DFT results

| Compound | Symmetry | System | Method | Remark | Result | observed |
|---|---|---|---|---|---|---|
| AlGaS3 | P-1 | Se substituting for S (next to 3 Al and 1 Ga), sublattice concentration 1/18 | HSE06@PBE | doubtful: the cells may differ in a second way, such as a distortion that only some of them made, so their differences needn't come from the stated change | calculated widest band gap in the vicinity of the Fermi level 2.560 eV; calculated HOMO-LUMO energy gap ΔE_HL 2.560 eV | - |
| Al2MgH8 | - | neutral Al vacancy defect in a sheet, calculated in a cell of 44 atoms | PBE | doubtful | ionization potential (IP) 6.00 eV | - |
| AlScY2O6 | R-3 | - | vdW-DF-C09 | - | enthalpy of formation -3.73 eV/atom | - |
| GaAlN2 | P3m1 | (11-20) surface, 4.8 Å film | HSE06@PBE | - | EA 3.59 eV | - |
| InNi2La2 | P4/mbm | (100) surface plane, 7.5 Å thick film | r²SCAN | - | ⟨d_NN⟩ 2.591 angstrom; slab thickness between the outermost nuclei 6.583 angstrom; separation of the closest pair of atoms 2.443 angstrom | - |
| NbTa2TiC4 | R3m | (11-20) surface plane, 6.3 Å thick film | PBE | - | average DOS within approximately ±0.2 eV of the Fermi level 0.454 states/eV per atom | - |
| HfO2 | - | (001) film, about 8 Å thick, with Ge for the outermost Hf | PBEsol | - | EA 4.47 eV | - |
| NiPtGeSi | Pmn21 | - | PET-OMat-S (machine-learned potential) | - | K_0 149 GPa | - |
| In5As3Sb2 | R3m | (11-20) surface plane, 4.4 Å thick film | PBEsol | - | calculated band-gap energy 1.30 eV | InAs0.6Sb0.4 (random alloy without CuPt ordering, F-43m): band gap = 0.12 eV (film, 13 K, photoluminescence) |
| wurtzite MgSe | P63mc | (11-20) surface plane, 8.4 Å thick film | r²SCAN | - | EA 3.05 eV | - |
| RuB2 | Pmmn | (100) surface, 5.7 Å film | PBEsol | - | average DOS within approximately ±0.2 eV of the Fermi level 0.357 states/eV per atom | - |
| Ta5Sc5Ge6 | Pm | - | r²SCAN+D3(BJ) | - | average DOS within approximately ±0.4 eV of the Fermi level 0.572 states/eV per atom | - |
| B2 CsH | - | (110) surface plane, 5.4 Å thick film | HSEsol | - | ionization potential (IP) 3.45 eV | - |
| SnRb2Br3Cl3 | Fmm2 | - | PBEsol | - | mean high-frequency relative permittivity 3.017; orientationally averaged refractive index in the long-wavelength limit 1.737 | - |
| KRbS3 | Cmc21 | - | PBEsol | - | electron band mass 0.60 m₀ | - |
| MnVB2 | Amm2 | (010) surface plane, 9.0 Å thick film | PBE | doubtful | magnetic moment 0.32 Bohr magnetons per atom | - |
| PtNiSi2 | Pmc21 | (010) surface, 17.6 Å film | PBEsol | doubtful: it includes the strain energy of another functional's geometry | surface energy σ 2.43 J/m² | - |
| cuprite Cu2O | - | - | PBE | - | a 4.309 angstrom; ρ 5.942 g/cc; ⟨d_NN⟩ 1.866 angstrom; mean interatomic distance between copper and its 2 nearest neighbouring atoms 1.866 angstrom | a = 4.273 Å (cubic cuprite, single crystal, 300 K, single-crystal synchrotron XRD), density = 6.104 g/cm³ (cuprite, from cell volume) |
| AlGaP2 | R3m | (11-20) surface plane, 7.8 Å thick film | PBE | - | ionization potential (IP) 5.58 eV | - |
| V2CSi | R-3m | - | PBE | - | average DOS within approximately ±0.4 eV of the Fermi level 0.911 states/eV per atom | - |
| CdSnS3 | R3m | sheet, 1 layer | PBE+D3(BJ) | - | enthalpy of formation -0.38 eV/atom | - |
| Al2InBP4 | P3m1 | (11-20) surface plane, 5.6 Å thick film | r²SCAN | - | ionization potential (IP) 5.25 eV | - |
| TaSTe | R3m | freestanding sheet, 2-layer stack | revPBE | doubtful | WF 4.69 eV | - |
| Al3Pt2 | P-3m1 | neutral interstitial O, 30-atom supercell at -0.8% (0001) epitaxial strain | PBEsol | - | largest displacement of a host atom 0.226 angstrom | - |